Computed values

Within DFT-PBE, the (100) surface of PdNiGe (P4/nmm) (9.1 Å film) is found to have a DOS near EF (about ±0.2 eV) of 0.352 states/eV per atom. The (110) surface of Se (Pbam) (18.1 Å film) was studied in DFT (LDA), where its WF equals 5.16 eV. In the lab, Se (phase not stated) shows a work function of 5.9 eV (clean surface in vacuum). Within DFT-PBEsol, Li6CdBr8 (Fm-3m) is found to have a shear modulus (VRH average) of 15.70 GPa, a VRH Young's modulus of 39.05 GPa, an elastic stiffness coefficient c11 of 43.89 GPa, an elastic stiffness coefficient c12 of 16.17 GPa, an elastic stiffness coefficient c44 of 17.06 GPa and a highest Gamma-point phonon wavenumber of the calculated cell of 354.0 cm⁻¹. N substituting for O in alpha-quartz SiO2 (P3121) (1 in 18) was studied in optB86b-vdW (remark: doubtful: it includes the strain energy of another functional's geometry), where its substitution energy equals 5.31 eV. A neutral vacant gallium site (Va_Ga) in AuGaAl (R-3m) (24 atoms/cell) was studied in DFT-PBEsol, where its DOS near EF (about ±0.4 eV) equals 0.345 states/eV per atom. Within revPBE, NaLiTaNbO6 (R3) (remark: doubtful: it includes the strain energy of another functional's geometry) is found to have an E_f of -2.52 eV per atom. Th2CoN3(100) (Immm) (7.0 Å thick layer) was studied in DFT-PBEsol, where its E_surf equals 2.11 J/m². A thin (001)-oriented layer of Cu2S (slab thickness of about 8 Å) was studied in DFT-PBEsol, where its electron affinity χ equals 3.73 eV. Within DFT-PBEsol, Cs5Rb6NaO12 (Pmm2) is found to have a hole effective mass (harmonic mean over directions) of 3.623 m_e. Within optB88-vdW, a 2D sheet of CuScAsCl (R3m) (2-layer) is found to have a cleaving energy of 0.39 J/m². orthorhombic CsPbBr3(010) (7.0 Å thick layer) was studied in PBEsol+D3, where its E_surf equals 0.33 J/m². InGa5As6(10-10) (P31m) (6.1 Å thick layer) was studied in HSE06@PBE, where its computed smallest direct gap equals 2.038 eV. Within GW (G0W0 from PBE), K2As2SnS6 (P-3) is found to have a computed VBM–CBM gap of 2.31 eV. Measurements on it find a band gap of 1.89 eV (powder, diffuse reflectance). WMo3N4 (P-6m2) was studied in DFT-PBEsol, where its lattice parameter a equals 2.837 Å and its unit cell dimension c equals 11.35 Å. Substitutional zirconium on the titanium site (Zr_Ti) in TiTaSi2 (Immm) (substitution level 1/8) was studied in DFT-PBEsol, where its lattice parameter a equals 3.565 Å, its lattice constant b equals 4.493 Å, its unit cell dimension c equals 7.495 Å, its average bond length at the dopant site (12 nearest neighbors) equals 2.856 Å and its volume change per atom equals 1.376 %. Ga2S2Se(100) (Imm2) (7.5 Å thick layer) was studied in DFT (LDA), where its electron affinity χ equals 4.08 eV. Within DFT (LDA), ZrAl (P4/mmm) is found to have a DOS near EF (about ±0.4 eV) of 0.714 states/eV per atom, a directionally averaged bare plasma frequency of 5.379 eV, a basal-plane Drude plasma energy ħω_p of 5.666 eV, an intraband plasma frequency ωp (E ∥ c) of 4.752 eV, a direction-averaged ρλ of 9.456 10⁻¹⁶ Ω m² and a basal-plane ρλ of 8.397 10⁻¹⁶ Ω m². Within revPBE, beta-Sn-type InSb(100) (17.9 Å thick layer) (remark: doubtful: it includes the strain energy of another functional's geometry) is found to have an E_surf of 0.23 J/m². A neutral vacant chlorine site (Va_Cl) (next to 3 Cd) in a sheet of Cd2HgCl6 (27 atoms/cell) was studied in DFT-PBE, where its z_max − z_min of the atomic positions equals 3.443 Å, its average outward movement of the atoms coordinating the defect site equals 0.346 Å and its maximum displacement of a host atom from its unrelaxed position equals 0.404 Å. Sb substituting for Ge (next to 4 Ge) in Ge2Si (I-4m2) (1 in 20) was studied in PET-OMAD-S (machine-learned potential), where its substitution energy equals 0.73 eV. Within DFT-PBE, a neutral vacant palladium site (Va_Pd) in PdSeS (Pca21) (24 atoms/cell) is found to have a DOS near EF (about ±0.4 eV) of 0.284 states/eV per atom. SnSi2Ge3 (Imm2) was studied in HSE06@PBE, where its computed VBM–CBM gap equals 0.82 eV. NiSi2P3(100) (Imm2) (10.5 Å thick layer) was studied in DFT-PBEsol, where its DOS near EF (about ±0.2 eV) equals 0.443 states/eV per atom. Within DFT-PBEsol, GaBAs2(11-20) (R3m) (5.5 Å thick layer) is found to have a WF of 5.06 eV.